PBE+D3(BJ) run on ZrSnS3Se (space group P3m1), +0.75% uniaxial strain along [1-100] finished: calculated energy band gap = 0.37 eV
PBEsol run on Nb2W2CN3 (space group Cmmm) finished: calculated energy band gap = 0.00 eV
r2SCAN run on MgCdTe2 (space group P3m1) finished: calculated energy band gap = 1.78 eV
LDA run on L13 Pt3Cu, at the lattice parameters of Pt3Pd finished: calculated energy band gap = 0.00 eV
r2SCAN run on TiTaRu2 (space group P4/mmm), biaxial ε_∥ = -0.5%, (001) plane finished: calculated energy band gap = 0.00 eV
GW (G0W0@PBE) run on AlP (space group F-43m), at the lattice parameters of AlAs finished: calculated energy band gap = 2.49 eV [experiment: unstrained AlP (F-43m): band gap = 2.45 eV (300 K, indirect)]
HSE06 run on zinc blende ZnTe, biaxial ε_∥ = -0.75%, (001) plane finished: calculated energy band gap = 1.99 eV [experiment: unstrained ZnTe (F-43m): band gap = 2.26 eV]
HSE06@PBE run on ordered In0.25Ga0.75S (space group P3m1), biaxial ε_∥ = +2%, (0001) plane finished: calculated energy band gap = 1.74 eV